First-principles data

rhombohedral indium gallium aluminum sulfide (In2GaAlS6) (R3) | DFT (PBE) | theoretical energy gap: 1.01 eV
monoclinic BiAu2AsO8 (C2), uniaxially strained by +1% along [100] | DFT (PBE) | maximum first-shell bond length around arsenic: 1.860 Å | mean transverse normal strain: -0.571 %
monoclinic niobium antimonide (NbSb2) (C2/m), (010) biaxial strain, ε = -2.4% | DFT (r2SCAN) | maximum first-shell bond length around antimony: 3.025 Å | (010) out-of-plane strain: 1.959 %
Li4Au2AgAl (R-3m) | MACE-MPA-0 (machine-learned potential) | VRH shear modulus G: 15.82 GPa | VRH Young's modulus: 43.17 GPa | elastic tensor component C11: 102.5 GPa | elastic tensor component C12: 38.95 GPa | elastic tensor component C13: 20.29 GPa | elastic tensor component C33: 112.5 GPa
PdNi3Si4 (Pm) | GFN1-xTB (tight binding) (remark: doubtful: it relaxed to a cell whose proportions differ from the given one's by over 8%) | lowest optical phonon frequency at Γ (imaginary shown as negative): 71.32 cm-1
orthorhombic indium aluminum nitride (InAlN2) (Pmc2_1), (001) biaxial strain, ε = +1.6% | HSE06@PBE | theoretical energy gap: 2.26 eV [observed: Al0.5In0.5N (alloy, wurtzite, P63mc): optical gap 2.56 eV (film, sputtered on sapphire, degenerate n-type 10^20-10^21 cm-3, Burstein-Moss shifted)]
hexagonal BaBPF10 (P-62m) | DFT (PBE) | mean atomic volume: 15.5 A^3/atom
MnFe2Pt4Ni5 (Pmmm), +2% uniaxial strain along [100] | DFT (r2SCAN) | average DOS within approximately ±0.4 eV of the Fermi level: 0.569 states/eV per atom | spin polarisation in the vicinity of the Fermi level: -38.12 % | maximum spin magnetic moment on a single atom: 3.813 μB
monoclinic NbAlO4 (C2/m), uniaxially strained by +1% along [100] | DFT (PBE) | total energy per atom referenced to zero strain: 0.736 meV atom⁻¹ | uniaxial tensile stress (negative in compression): 2.035 GPa
tetragonal europium hydride (EuH2) (P4_2/mnm) | DFT (r2SCAN) (remark: doubtful: it includes the strain energy of another functional's geometry) | total energy with respect to the Pnma structure: 211.8 meV atom⁻¹
orthorhombic Fe-Pt-Ni compound Fe2PtNi (Cmmm), biaxially strained by +3% in the (010) plane, cell otherwise fixed | DFT (PBEsol) | average DOS within approximately ±0.2 eV of the Fermi level: 0.690 states/eV per atom | average Fermi velocity: 3.985 10⁵ m/s | spin polarisation in the vicinity of the Fermi level: -51.21 % | maximum spin magnetic moment on a single atom: 2.778 μB | mean in-plane stress σ∥ (positive = tensile): 12.51 GPa
monoclinic copper indium aluminum oxide (Cu2InAlO4) (C2/m) | vdW-DF-cx (remark: doubtful) | orientationally averaged effective hole mass (harmonic average): 3.211 m₀
orthorhombic zirconium vanadium ruthenium silicide (Zr2VRu3Si3) (Amm2) | SevenNet-0 (machine-learned potential) | formation energy from the elements: -0.81 eV atom⁻¹
tetragonal Cd2STe (P4/mmm) | HSEsol | theoretical energy gap: 0.00 eV
rhombohedral barium manganese hafnium oxide (BaMn2HfO6) (R3) | DFT (r2SCAN) (remark: doubtful: it includes the strain energy of another functional's geometry) | formation energy from the elements: -2.75 eV atom⁻¹
hexagonal Sr2KAsI2 (P-6m2) | rSCAN | mean atomic volume: 38.4 A^3/atom
Hg4MgSeTe4 (I-4) | HSE03 | theoretical Eg (direct): 0.338 eV
monoclinic Sn2ZrGeSi2N8 (Pm), uniaxially strained by -1.5% along [001] | DFT (LDA) | electron effective mass: 0.32 m₀
rhombohedral Al2CdGeO6 (R3), +0.75% shear deformation between [1-100] and [11-20] | PET-MAD-S 1.6+D3(BJ) (machine-learned potential) | total energy per atom referenced to zero strain: 0.204 meV atom⁻¹ | shear component of the stress tensor: 0.908 GPa
tetragonal tantalum vanadium oxide (TaVO5) (I4mm) | PW91 | mean atomic volume: 17.2 A^3/atom [observed: TaVO5 (Pnma): volume 16.19 Å³/atom (diffraction)]
hexagonal In2NP (P-6m2) | DFT (LDA) | mean atomic volume: 23.2 A^3/atom
trigonal Si3Ge2Sn (P3m1) | GFN1-xTB (tight binding) | lowest optical phonon frequency at Γ (imaginary shown as negative): 37.93 cm-1
Sr3Co4Si4 (I-43m) | DFT (PBE) | formation energy from the elements: -0.43 eV atom⁻¹
orthorhombic strontium calcium titanium oxide (SrCaTi2O6) (Cmmm), (001) biaxial strain, ε = -1% | SevenNet-l3i5 (machine-learned potential) | mean atomic volume: 11.8 A^3/atom